DFT results

ZrCo (Pnma, orthorhombic)
functional: r²SCAN
average volume per atom: 16 Å3/atom
measured: ZrCo (Pm-3m): volume 16.09 Å³/atom (diffraction)

RbKAgF₆ (Cm, monoclinic)
functional: r²SCAN
F 2p electron count per atom (filled states): 5.6
occupied F 2p band center relative to the valence band maximum: -2.35 eV

CrP₂O₆ (C2/c, monoclinic)
functional: r2SCAN+U shifted to the HSE06 gap
n(0): 1.60
electronic part of the relative permittivity (ε_el): 2.56
refractive index at 589 nm: 1.61
Δn (long-wavelength limit): 0.032
birefringence at 589 nm: 0.032
Abbe number: 71

CaZr₂IrO₈ (Cmmm, orthorhombic)
functional: r²SCAN
density of states effective mass for electrons: 8.2 m_0
effective conduction band density of states (300 K): 5.8e+20 cm^-3
gap to the next-higher conduction band in the same spin channel: 0.19 eV
valence-band hole effective mass: 1.4 m_0
density-of-states mass m_d* for holes: 4.0 m_0
valence band effective density of states N_v at 300 K: 2e+20 cm^-3

YZr₃Fe₈ (R3m, rhombohedral)
functional: r²SCAN
Bader partial charge averaged over Y sites: 1.43 e
Bader partial charge averaged over Zr sites: 1.29 e
Bader partial charge averaged over Fe sites: -0.66 e

LiLaEuS₃ (C2/m, monoclinic), Eu-151 Moessbauer spectrometry
functional: r²SCAN
Eu isomer shift relative to EuF₃: -11.7 mm/s
Mössbauer quadrupole coupling of europium: -7.99 mm/s
europium electric field gradient (V_zz): -6.36 ×10²¹ V/m²
electric field gradient asymmetry η at the europium nucleus: 0.77

K₃Np₂PuTe₆ (C2/m, monoclinic)
functional: r2SCAN+rVV10
opposite-spin valence band edge below the VBM: 0.85 eV
fully spin-polarised energy range at the bottom of the conduction band: 0.87 eV

CrThS3 (Pnma)
functional: r²SCAN
chromium electric field gradient (V_zz): -1.63 ×10²¹ V/m²
electric field gradient asymmetry η at the chromium nucleus: 0.51
Cr quadrupolar coupling constant C_Q (absolute value): 5.93 MHz
highest nuclear quadrupole resonance frequency of chromium: 3.09 MHz
thorium electric field gradient (V_zz): -22.0 ×10²¹ V/m²
electric field gradient asymmetry η at the thorium nucleus: 0.52